Computed values

Compound  Symmetry  Case  observed  Functional  Result
Cu3AsSe4  I-42m  +1.6% uniaxial strain along [001], other dimensions held  -  OFR2  DOS within ~0.2 eV of EF 0.351 states/eV per atom; E_strained − E_unstrained 1.051 meV per atom; uniaxial stress σ (positive in tension) 1.349 GPa
orthorhombic SrIrIn2  Cmcm, #63  -  -  r2SCAN+rVV10  DOS within ~0.4 eV of EF 0.481 states/eV per atom
hexagonal lithium peroxide  P-6m2, #187  -  LiO (P63/mmc): optical gap = 3.0 eV (powder, 295 K, UV/Vis diffuse reflectance)  LDA  calculated energy band gap 1.54 eV
trigonal ordered Hf0.75Zr0.25Se2  P-3m1, #164  P = 1 GPa  -  rVV10  min. optical phonon freq. at Γ (imag. as negative) 17.54 cm-1
LiLaNBr  R3m  -  -  PBEsol  directionally averaged long-wavelength refractive index 2.366; birefringence n∥ − n⊥ relative to the optic axis -0.424
tetragonal FeCo2AlC  P4/mmm, #123  -2% equibiaxial strain in (100)  -  PBEsol  average volume per atom 9.7 Å3/atom
YRhPdZn  F-43m  -  -  SevenNet-0 (machine-learned potential)  min. optical phonon freq. at Γ (imag. as negative) 80.56 cm-1
tetragonal Zn4O3S  I-42m, #121  P = 4 GPa  -  DD-r2SCANH  calculated energy band gap 3.06 eV
KMgBiCl6  P312  -  -  HSE06  calculated smallest valence-to-conduction band gap at the same k-point 5.042 eV
Ba2IrZnN  P4/mmm  +1% uniaxial strain along [110]  -  HISS  calculated energy band gap 0.00 eV
hexagonal BaLaCu4  P6/mmm, #191  -  -  r2SCAN  calculated energy band gap 0.00 eV
cubic Sc3CSn  Pm-3m, #221  -  -  PBEsol  average volume per atom 18.0 Å3/atom